Calculated properties

AlIn2P2As(11-20) (P3m1), slab thickness = 6.2 Å / PBE / electron affinity: 4.61 eV
ordered Hf0.5Ti0.5O2 (Pc) / r²SCAN / calculated band gap: 3.28 eV [lab value: Hf0.5Ti0.5O2 (orthorhombic, Pbcn): optical gap = 3.42 eV (film, as deposited, indirect allowed transition, XPS Hf:Ti 0.48:0.52, optical absorption)]
L10 FeNi(101), slab thickness = 16.5 Å / PBE / surface energy: 2.14 J/m²
yttrium dialuminide (Fd-3m), substitutional Ga impurity at the Al site, 1/16 substitution / PBE (remark: doubtful) / density of states within about 0.4 eV of the Fermi level: 0.501 states/eV per atom
ordered Ga0.375Al0.625As (P3m1), substitutional Zn impurity at the Ga site (site 2 of 3), 1/9 substitution / PBE / lattice constant a: 4.045 Å / lattice constant c: 26.75 Å / mean distance from the doped site to its 4 nearest neighbours: 2.478 Å / change in volume per atom: -0.161 %
C54 titanium disilicide (Fddd) / WC / density of states within about 0.4 eV of the Fermi level: 0.357 states/eV per atom
In3Ga2AsSb4 (R3m), (11-20) surface, 9.0 Å film / revPBE+D3(BJ) (remark: doubtful: it includes the strain energy of another functional's geometry) / surface energy: 0.65 J/m²
Pb3ZrTi2O9 (P4mm), Fe substituting for Ti (site 2 of 2), 1 in 4 / PBE+U / net spin moment of the cell: 4 μB / largest spin moment on one atom: 3.471 μB
Li2TaNbO6 (R3) / PBE / volume: 10.9 Å³ per atom
CuNiCo(110) (I4mm), slab thickness = 5.3 Å / r²SCAN / density of states within about 0.2 eV of the Fermi level: 0.965 states/eV per atom / spin polarisation near the Fermi level: -68.13 % / largest spin moment on one atom: 2.067 μB
TlBaSiH (P3m1) / LDA / calculated smallest direct gap: 0.203 eV
Zn2HgBeSe2Te2 (Pmm2) / PET-OMat-S+D3(BJ) (machine-learned potential) / volume: 25.1 Å³ per atom
ordered NaZn0.5Hg0.5H3 (Fm-3m) / r²SCAN / energy of formation: 0.04 eV per atom
YScN2 (P4/mmm) / r²SCAN (remark: doubtful: it includes the strain energy of another functional's geometry) / energy of formation: -1.99 eV per atom
PbAg3 (Fm-3m) / r²SCAN / volume: 20.1 Å³ per atom
ordered Hf0.5Zr0.5N(100) (Pmmn), slab thickness = 9.4 Å / PBEsol / surface energy: 2.81 J/m²
ordered In0.4Al0.6P0.8As0.2 (R3m), substitutional Ge impurity at the In site (next to 4 P), 1/8 substitution / PBE (remark: doubtful: the moment doesn't fit the electron count, so bands are partly filled on this k-mesh) / net spin moment of the cell: 0.670 μB / largest spin moment on one atom: 0.100 μB
HfSi (P63/mmc) / MS2 (remark: doubtful: it includes the strain energy of another functional's geometry) / energy of formation: -0.34 eV per atom [lab value: HfSi (Pnma): formation enthalpy = -142 kJ/mol (298 K)]
orthorhombic palladium disulfide / r²SCAN (remark: doubtful: it includes the strain energy of another functional's geometry) / energy of formation: -0.36 eV per atom [lab value: formation enthalpy = -78.21 kJ/mol (298 K, experimental value quoted from the compilation of Kubaschewski et al.)]
CsCl-type CsI (Pm-3m), neutral I vacancy, 32-atom cell, Cs-rich / PBE+D3(BJ) (remark: doubtful: it includes the strain energy of another functional's geometry) / defect formation energy: 1.18 eV
rocksalt lead selenide(110), slab thickness = 11.0 Å / r²SCAN / mean distance to the nearest neighbour: 2.967 Å / distance between the film's outermost nuclei: 8.580 Å / shortest distance between two atoms: 2.922 Å
SiGe3C4, sheet / PET-MAD-S 1.6 (machine-learned potential) (remark: doubtful: the cell and its end members may not have kept one structure) / energy of mixing from SiC and GeC as such sheets: 3.529 meV/atom
rocksalt strontium telluride (Fm-3m), substitutional I impurity at the Te site, 1/16 substitution / LDA / calculated widest gap near the Fermi level: 2.063 eV / calculated gap between filled and empty levels: 0.000 eV [lab value: undoped SrTe (Fm-3m): smallest direct gap = 3.6 eV (optical spectroscopy)]
TiTaSiGe (Pmmn), (100) surface, 7.2 Å film / PBE / work function: 4.02 eV